DFT results

Sc3InAl2N6 (Pmmm), Ge substituting for Al, 1 in 8 by DD-r2SCANH → computed max. energy gap near E_F 1.147 eV, computed HOMO-LUMO gap 0.000 eV
(100)-oriented SrAg2GaS4 surface (#121), 13.5 Å thick film by HISS (remark: doubtful: the cells may differ in a second way, such as a distortion that only some of them made, so their differences needn't come from the stated change) → DOS near E_F (about ±0.2 eV) 0.324 states/eV per atom
(100)-oriented ordered PbSe0.4Te0.6 surface (#71), 4.4 Å thick film by r2SCAN+rVV10 (remark: doubtful: the cells may differ in a second way, such as a distortion that only some of them made, so their differences needn't come from the stated change) → ionization potential (IP) 4.66 eV
Fe2Pd8Sb (C2/m), (100) surface, 6.7 Å film by PBEsol+DMFT → maximum long-time d-shell magnetic moment in the paramagnetic phase 3.108 Bohr magnetons, maximum instantaneous local moment of a d shell 3.183 Bohr magnetons
UO3 (#19), point defect P_O (site 1 of 3), substitution level 1/24 by GAM (remark: doubtful: it includes the strain energy of another functional's geometry) → energy of substitution 4.23 eV
Ba3Hf2VO9 (#164), neutral vanadium self-interstitial, 30-site supercell by DFT-r2SCAN (remark: doubtful) → DOS near E_F (about ±0.4 eV) 0.132 states/eV per atom
TaMo8 (#139) by DFT-r2SCAN → cell volume per atom 15.9 Å^3/atom
ordered HfAs0.5P0.5 (#166), point defect Zr_Hf, substitution level 1/32 by DFT-r2SCAN → DOS near E_F (about ±0.4 eV) 0.393 states/eV per atom
YScInN3 (#129) by DFT-PBEsol → computed energy band gap 0.40 eV
MgCN2 (#194), point defect B_C, 25% B substitution by DFT-HSE06 → computed HOMO-LUMO gap 0.000 eV
La8Ge5Bi (I-4), Ga substituting for Ge (site 1 of 2), 1 in 10 by DFT-r2SCAN → lattice parameter a 9.496 Å, lattice constant c 9.469 Å, mean distance between the dopant and its 8 nearest neighbours 3.275 Å, ΔV_atom/V_atom 0.237 %
Ni2CuAl4 (#160), neutral point defect V_Al (site 1 of 4), 28-site supercell by DFT (LDA) → DOS near E_F (about ±0.4 eV) 0.512 states/eV per atom
(0001)-oriented Sc4HfAl2 surface (#166), 7.3 Å thick film by DFT-HSE06 → DOS near E_F (about ±0.2 eV) 1.063 states/eV per atom
Au3InSnBi (#146), neutral point defect In_Bi, 24-site supercell by DFT-r2SCAN → average outward breathing displacement of the defect's nearest neighbours -0.071 Å, displacement d_max of the most displaced host atom 0.111 Å
Ga5AlSb6 (#6), neutral point defect V_Sb (site 6 of 6), 24-site supercell by DFT-r2SCAN → computed HOMO-LUMO gap 0.000 eV
(110)-oriented Pb3SnSe3Te surface (#99), 6.3 Å thick film by DFT-PBEsol → surface energy γ 0.19 J/m^2
(100)-oriented Ba2Ag2CoO2Se2 surface (#139), 6.0 Å thick film by DFT-HSE06 → ionization potential (IP) 3.53 eV
TaRh2 (Cmmm), (100) surface, 7.8 Å film by DFT-PBEsol → work function φ 4.71 eV
SrLaGa2 (P21/m), (010) surface, 6.5 Å film by DFT-r2SCAN → work function φ 2.87 eV
(11-20)-oriented Ti2SnN surface (#194), 4.7 Å thick film by DFT-r2SCAN → surface energy γ 1.63 J/m^2
Mg3RhGa2 (Immm) by DFT-r2SCAN → lattice parameter a 3.265 Å, b-axis length 4.369 Å, lattice constant c 15.02 Å, density 4.888 g/cm3, mean nearest-neighbor separation 2.646 Å, separation of the closest pair of atoms 2.524 Å
GeS2 (Fdd2), Fe substituting for Ge (site 1 of 2), 1 in 12 by DFT-PBEsol (remark: doubtful: it relaxed to a cell whose proportions differ from the given one's by over 8%) → energy of substitution 1.52 eV
ZrNi2Si2 (P4/nmm) by DFT-PBEsol → cell volume per atom 13.4 Å^3/atom; vs measured: ZrNi2Si2 (I4/mmm): volume = 13.61 Å³/atom (diffraction)
Ti2OF5 (#44), vanadium at the Ti position, substitution level 1/8 by HISS → total spin moment per cell 5 Bohr magnetons